Simulation summary

r2SCAN predicts that LaAg3Zn5 (Pnma) (non-spin-polarized) has a volume of 18.4 Å³/atom.
r2SCAN predicts that Ra2Ge (Fm-3m) has a volume of 46.9 Å³/atom.
r2SCAN+rVV10 predicts that NiTe7O15 (P1) has a volume of 15.0 Å³/atom.
r2SCAN gives Mo3Mn2C (P4_132) a volume of 13.3 Å³/atom.
r2SCAN gives K8SrCaW4ReO20(AsO4) (P1) a volume of 18.9 Å³/atom.
r2SCAN+rVV10 predicts that metaboric acid (HBO2) (Pna2_1) has a volume of 6.7 Å³/atom. As measured, HBO2 (P21/c) has a volume of 8.87 Å³/atom (diffraction).
r2SCAN predicts that Mo4B (P4/mmm) has a volume of 14.2 Å³/atom.
r2SCAN predicts that InNbO4 (Pnc2) has a volume of 12.2 Å³/atom. Measurements on InNbO4 (P2/c) find a volume of 11.96 Å³/atom (diffraction).
r2SCAN+rVV10 gives CoGaSe3 (C2/m) a volume of 19.6 Å³/atom.
r2SCAN+rVV10 gives ZrSnS4 (P2/m) a volume of 23.1 Å³/atom.
r2SCAN+rVV10 predicts that NbSeF2 (R32) has a volume of 19.9 Å³/atom.
r2SCAN+U predicts that CoMn2O5 (P2_1) has a volume of 10.3 Å³/atom.
r2SCAN+rVV10 gives YMg3AsP2 (R3m) a volume of 20.9 Å³/atom.
r2SCAN gives BaLa3As3S (P42/mcm) a volume of 30.6 Å³/atom.
r2SCAN gives SrScAlTiO6 (P2_1/c) a volume of 13.0 Å³/atom.
r2SCAN+rVV10 gives Ga3Bi5 (C2/m) a volume of 29.5 Å³/atom.
r2SCAN predicts that ScSi3N5 (P2_1/m) has a volume of 11.7 Å³/atom.
r2SCAN gives hexagonal antiperovskite Ba3SbN (P6_3/mmc) a volume of 33.3 Å³/atom.
r2SCAN+rVV10 gives LaBi2ScO6 (P1) a volume of 14.7 Å³/atom.
r2SCAN+rVV10 gives CsBaBi (F-43m) a volume of 53.9 Å³/atom.
HSE06 predicts that NaFeO2 (P3121) has a volume of 13.4 Å³/atom. In the lab, NaFeO2 (Pna21) shows a volume of 13.60 Å³/atom (diffraction).
PBEsol gives Ta2WC2 (I4/mmm) a volume of 12.2 Å³/atom.
r2SCAN+rVV10 gives Ra2Ba4Au3Sb3 (P-3m1) a volume of 35.3 Å³/atom.
r2SCAN gives HfZr4C4 (P-1) a volume of 14.4 Å³/atom.